Calculations on a (111) film of NiAs2 (about 10 Å thick, with P for the outermost As) with WC yield a density of electronic states g(E) within roughly 0.2 eV on either side of the Fermi level of 0.382 states/eV per atom. Calculations on a neutral interstitial H atom in ZnS (Imm2, no. 44) (+0.75% biaxial (110) strain, 32-atom supercell, Zn-rich conditions) with PBEsol yield a defect formation enthalpy ΔHf of 2.31 eV. Calculations on Cu3TaSe2S2 (Cmm2, no. 35) with rSCAN yield a calculated VBM–CBM gap of 1.84 eV. With PBEsol, we obtain for the (100) surface of BAlN2 (Pmn21) (7.1 Å film) an average nearest-neighbor distance ⟨dNN⟩ of 1.601 Å, a geometric slab thickness excluding atomic radii of 5.998 Å and a minimum nearest-neighbour distance of 1.430 Å. Calculations on Fe2Ni3 (C2/m, no. 12) with EAM (force field) yield a Voigt–Reuss–Hill shear modulus of 80.16 GPa, a polycrystalline Young's modulus (Hill) of 208.7 GPa, a Poisson's ratio (Voigt–Reuss–Hill average) of 0.302, a polycrystalline longitudinal sound velocity of 5.601 km s⁻¹, a vt (polycrystal) of 2.984 km s⁻¹ and a Debye temperature from elastic constants of 451.6 K. With PBE, we obtain for IrNiSi2(010) surface (Pmn2_1, no. 31) (thickness t = 10.5 Å) an electron work function of 4.91 eV. Calculations on TiWGe(10-10) surface (P-62m, no. 189) (thickness t = 6.1 Å) with PET-OMat-S (machine-learned potential) yield a surface energy σ of 2.13 J/m2. Calculations on a 2D sheet of Ge2Sc2S5 (P-3m1, no. 164) (1-layer-thick film) with rev-vdW-DF2 yield a valence band maximum below the vacuum level of 6.24 eV. With r²SCAN0, we obtain for a neutral native Br interstitial in KO3Br (R3m, no. 160) (45 atoms/cell) a calculated energy gap between occupied and unoccupied states of 3.439 eV, a total magnetization of the cell of 1 μB and a maximum atom-resolved spin moment of 0.482 μB. Calculations on Co2Pd (Immm) with PBE yield a density of electronic states g(E) within roughly 0.4 eV on either side of the Fermi level of 1.074 states/eV per atom, a degree of spin polarisation around EF of -69.21 % and a maximum atom-resolved spin moment of 1.820 μB. With PBE, we obtain for CuPt-type Ga2AsSb(11-20) surface (thickness t = 6.3 Å) an E_vac − E_CBM of 4.61 eV. Calculations on a 2D sheet of HfSeS (P3m1, no. 156) (N = 2 layers) with LDA yield an E_vac − E_CBM of 5.34 eV. Calculations on a neutral O interstitial in NiO (R-3m) (28-atom cell) with PBE yield a maximum atom-resolved spin moment of 1.316 μB. Calculations on TaNb2Al9 (Immm, no. 71) with MACE-MPA-0 (machine-learned potential) (remark: without LO-TO splitting) yield a maximum zone-center phonon frequency (no LO-TO splitting) of 371 cm⁻¹. With TPSS, we obtain for K2PtC2(11-20) surface (P-3m1, no. 164) (thickness t = 5.1 Å) an E_vac − E_CBM of 0.58 eV. With PBE+D3(BJ), we obtain for a sheet of Sn2GeSe6 (C2/m) (1 layer) an E_vac − E_CBM of 5.42 eV. Calculations on Hf2Ga (I4/mcm, no. 140) with PBE yield a density of electronic states g(E) within roughly 0.4 eV on either side of the Fermi level of 0.929 states/eV per atom. Calculations on Mo substituting for W in IrWO5 (Amm2) (1 in 4) with PBE yield a ΔE_sub of 0.63 eV. With PET-OMat-S (machine-learned potential), we obtain for a neutral Cl vacancy in RbNiCl3 (P63/mmc) (30-atom cell, from the pure elements) a defect formation enthalpy ΔHf of 1.96 eV. With HSE06@PBE, we obtain for Ba2OI2 (Ibam, no. 72) a calculated VBM–CBM gap of 4.31 eV. With PBE, we obtain for a neutral interstitial C atom in AgCrTe2 (R3m, no. 160) (28 atoms/cell) a maximum atomic displacement in the host lattice of 2.635 Å. Calculations on PbCdSSe(10-10) surface (P6_3mc, no. 186) (thickness t = 7.1 Å) with r2SCAN yield an E_vac − E_CBM of 3.55 eV. With r2SCAN, we obtain for FeB-type YNi(001) surface (thickness t = 5.4 Å) an electron work function of 2.97 eV. With PBE0@PBE, we obtain for β-TaNO(001) surface (thickness t = 10.3 Å) a calculated smallest valence-to-conduction band gap at the same k-point of 3.904 eV. Measurements on bulk TaNO (P21/c) find a smallest direct gap of 2.67 eV (powder, optical).